First-principles data

Calculations on Bi₂SrO₆ (P-31m) (+1.5% biaxial strain parallel to (10-10)) with HSE06 yield a length of lattice vector c of 5.473 angstrom, a crystallographic density D_x of 6.839 g/cm^3, a mean nearest-neighbour (NN) spacing of 2.148 angstrom, a minimum first-shell coordination distance d_min of Sr of 2.588 angstrom, a longest Sr–X distance (X = first-shell neighbor) of 2.624 angstrom and a perpendicular strain ε_⊥ along the (10-10) normal of -1.116 %. In the lab, unstrained Bi2SrO6 (P-31m) shows a = 5.541, c = 5.34 Å (diffraction).

Calculations on Sc₂SbSe (P4/mmm) with RPA@r²SCAN yield a formation energy from the elements of -1.39 eV atom⁻¹.

Calculations on B4P2AsSb (Pmm2) (at 5 GPa) with DD-r²SCANH yield a theoretical E_gap of 1.29 eV.

Calculations on SnSeTe (C2/m) (lattice fixed to that of PtSeTe) with PET-OMat-S (machine-learned potential) (remark: without LO-TO splitting) yield a highest optical phonon frequency at Γ of 201 cm-1.

Calculations on Ti2Pt2GeSi (R3m) with PET-OMat-S (machine-learned potential) yield a formation energy from the elements of -0.91 eV atom⁻¹.

Calculations on zinc-blende Si₀.₅Ge₀.₅ (ε_[110] = +1.5%, uniaxial) with GFN1-xTB (tight binding) (remark: without LO-TO splitting) yield a highest optical phonon frequency at Γ of 333 cm-1. In the lab, Si0.5Ge0.5 (diamond-type random alloy, Fd-3m) shows a highest zone-centre phonon of 490 cm⁻¹ (film, 300 K, Raman scattering).

Calculations on γ′-AlNi₃ (Pm-3m) (ε_[001] = +1%, uniaxial) with r2SCAN yield a crystallographic density D_x of 7.671 g/cm^3, a mean nearest-neighbour (NN) spacing of 2.484 angstrom, a minimum first-shell coordination distance d_min of Ni of 2.484 angstrom, a longest Ni–X distance (X = first-shell neighbor) of 2.501 angstrom and an average lateral strain of -0.365 %. Experiment gives unstrained AlNi3 (Pm-3m) a density of 7.5 g/cm³.

Calculations on ottemannite (Sn2S3) (Pnma) with PBEsol yield a lowest Γ-point phonon frequency excluding acoustic modes (imaginary reported as negative) of 32.07 cm-1.

Calculations on ilmenite-type MnNaCl₃ with r²SCAN+rVV10 yield a largest single-site spin moment (m_max) of 4.585 μB.

Calculations on Zn₂Be₂MgSe₅ (R3m) with PET-OMAD-S (machine-learned potential) yield a formation energy from the elements of -0.78 eV atom⁻¹.

Calculations on Ga₂MgGeN₄ (Pmm2) with HISS yield an isotropic aggregate V_S of 4.471 km/s and a Debye temperature from elastic wave velocities of 658.1 K.

With PBEsol, we obtain for Al₃B₂As₅ (Imm2) a lowest Γ-point phonon frequency excluding acoustic modes (imaginary reported as negative) of 71.74 cm-1.

With rVV10, we obtain for ZnSnS2 (Pmc21) a volume of 25.9 Å^3/atom.

With HSE06, we obtain for Ca6SiGeO2 (Fm-3m) (remark: doubtful: the cell and its end members may not have kept one structure) an energy of mixing ΔE_mix (reference states: Ca₃GeO and Ca₃SiO, both in space group Pm-3m) of 0.075 meV/atom.

Calculations on SrCaLa2Pd4As4 (C2/m) with AM05 (remark: doubtful: it includes the strain energy of another functional's geometry) yield a formation energy from the elements of -1.10 eV atom⁻¹.

With r²SCAN+D3(BJ), we obtain for hexagonal GaS (ε_[0001] = +0.75%, uniaxial) a volume of 21.6 Å^3/atom. In the lab, unstrained GaS (P63/mmc) shows a volume of 21.57 Å³/atom (diffraction).